DFT results

DFT-r2SCAN gives Ni2AuAl5 in P2 a mean atomic volume of 13.9 Å³/atom.

PET-OMAD-S (machine-learned potential) predicts that Nb2HfSi2C5 in R3m has a mean atomic volume of 12.9 Å³/atom.

DFT-PBEsol gives SnIn2FeO6 in R-3 (in the ferromagnetic phase) a mean atomic volume of 12.4 Å³/atom.

DFT-r2SCAN predicts that Zn6SnSiNF in F-43m has a mean atomic volume of 15.4 Å³/atom.

r²SCAN+rVV10 gives Ga6AlPSb6 in Imm2 (-3% biaxial strain in the (001) plane) a mean atomic volume of 26.2 Å³/atom.

rigid-ion Morse (force field) gives ZnMgO2 in P3m1 (uniaxial strain ∥ [11-20]: +1.5%) a mean atomic volume of 11.9 Å³/atom.

In the lab, Se (P21/c) shows a volume of 29.25 Å³/atom (150 K, diffraction). HSE06+D3 predicts that Se in Cmcm has a mean atomic volume of 31.1 Å³/atom.

DFT-PBEsol gives CrMo2W2N5 in P3m1 (uniaxial strain ∥ [0001]: -0.75%) a mean atomic volume of 9.6 Å³/atom.

As measured, unstrained Ti4AlN3 (P63/mmc) has a volume of 11.33 Å³/atom (diffraction). HSE12s gives Ti4AlN3 in P63/mmc (+3% biaxial strain in the (10-10) plane) a mean atomic volume of 11.5 Å³/atom.

DFT-r2SCAN predicts that FeK2Se2 in Ibam has a mean atomic volume of 29.0 Å³/atom.

EAM (force field) gives Pt2Cu3Au3 in Pm (Pm order with 43% unlike pairs) a mean atomic volume of 14.7 Å³/atom.

DFT-r2SCAN gives RhScBaO6 in P-31c ((0001) plane strained biaxially by -2%) a mean atomic volume of 15.3 Å³/atom.

DFT-r2SCAN gives ZnTi2Zr2 in Cmmm a mean atomic volume of 19.0 Å³/atom.

DFT-PBEsol gives MoZr2Ge2 in P4/mbm ((100) plane strained biaxially by +3%) a mean atomic volume of 18.1 Å³/atom.

DFT-r2SCAN gives GaZnPdIr2FeTi2 in I2_12_12_1 a mean atomic volume of 13.9 Å³/atom.

SevenNet-l3i5 (machine-learned potential) gives SnZr4C2Se in P-6m2 ((0001) plane strained biaxially by -1.5%) a mean atomic volume of 17.2 Å³/atom.